First-principles data

1. pyrochlore LHO: r²SCAN+rVV10 theoretical band gap E$_g$ 4.76 eV [measured: La2Hf2O7 (pyrochlore, Fd-3m): optical gap = 5.55 eV (film, indirect, annealed at 950 C, transmittance Tauc plot)]
2. Eu$_4$Sb$_2$O (I4/mmm): r2SCAN maximum on-site magnetic moment 6.83 μB, μ_0M_s 1.63 T, unsigned degree of spin polarisation at E$_F$ 100 %, energy by which FM order is favored over the best competing order 5 meV per magnetic atom
3. intermetallic LaMgAl$_4$ (F$\bar{4}$3m): r2SCAN density 3.60 g/cc, energy above the convex hull of competing phases 116 meV/atom, cohesive energy per atom 3.54 eV per atom, D(E$_F$) 1.07 per eV per atom
4. strontium lithium aluminum nitride (P$\bar{1}$), V$_{\mathrm{Al}}^{×}$ defect, Al-rich: r2SCAN ΔE$_f$ 8.21 eV
5. Pb$_2$MgReO$_6$ (lead magnesium rhenium oxide) (Fm$\bar{3}$m): r2SCAN magnetization M 0.10 μ_B/atom
6. intermetallic TmMgIn (P$\bar{6}$2m): r2SCAN (remark: 4f moments left out) magnetization M 0.00 μ_B/atom
7. Ca$_2$AgSbO$_6$ (P2$_1$/c): r²SCAN+rVV10 G 48 GPa, E 125 GPa
8. nickel(II) metavanadate (C2/c): r²SCAN+U+rVV10 density 3.67 g/cc, energy above the convex hull of competing phases 23 meV/atom
9. V12O29 (C2/m): r²SCAN+U (remark: the magnetic order is undecided) maximum on-site magnetic moment 0.40 μB, μ_0M_s 0.05 T, unsigned degree of spin polarisation at E$_F$ 99 %, energy by which FM order is favored over the best competing order 0.0 meV per magnetic atom
10. CaZn$_3$O$_4$ (calcium zinc oxide) (Pm$\bar{3}$m): HSE06 theoretical band gap E$_g$ 2.40 eV
11. YCuTe$_2$ (yttrium copper telluride) (P2/m): r2SCAN G 22 GPa, E 57 GPa
12. C14 Laves phase YTc$_2$: r²SCAN+rVV10 G 8 GPa, E 24 GPa
13. Ca$_3$Al$_2$N$_4$ (calcium aluminum nitride) (P2$_1$2$_1$2$_1$), (101) face: r2SCAN (remark: may be polar) surface formation energy 1.58 J m-2
14. MgAl5 (P6/mmm): r²SCAN+rVV10 density 2.39 g/cc, energy above the convex hull of competing phases 141 meV/atom, cohesive energy per atom 3.29 eV per atom, D(E$_F$) 0.40 per eV per atom
15. Cs2Zr(BO3)2 (R-3m): r2SCAN cell volume per atom 16.0 Å³/atom
16. AuPN$_2$ (Fdd2): r2SCAN theoretical smallest direct band-gap energy E$_g$,dir 2.01 eV
17. CaFe$_3$O$_5$ (calcium iron oxide) (Cmcm): r2SCAN cell volume per atom 10.5 Å³/atom [measured: volume = 10.62 Å³/atom (diffraction)]
18. LaSiTe$_3$ (P2$_1$/c): r²SCAN+rVV10 magnetization M 0.00 μ_B/atom
19. PtAsP (P2$_1$3): the study of doping limits (r²SCAN, against HSE06's band edges) n-type Fermi-level pinning position below the conduction band edge -0.83 eV, VBM-referenced Fermi energy at the hole-doping limit -1.15 eV, lower of the n-type and p-type doping limits -1.15 eV
20. ScCo (Pm-3m), (110) surface: r2SCAN E$_{vac}$ − E$_F$ 4.20 eV
21. Nd$_4$Bi$_3$Te (neodymium bismuth telluride) (I4/mmm), (001) face: r2SCAN E$_{ad}$ (intact H$_2$O, r2SCAN) -0.81 eV
22. BaAs$_2$S$_4$ (P2$_1$/c): HSE06 theoretical smallest direct band-gap energy E$_g$,dir 2.53 eV, bandgap calculated with spin–orbit coupling (SOC) 2.43 eV
23. magnesium orthovanadate(110) slab (Cmce): r2SCAN surface formation energy 1.03 J m-2
24. YScO$_2$ (yttrium scandium oxide) (R$\bar{3}$m), temperature: 1800: PET-MAD corrected by r²SCAN, by classical dynamics mean α$_L$ (300–1800 K) from MD with a DFT-corrected interatomic potential 13.7 ×10⁻⁶ K⁻¹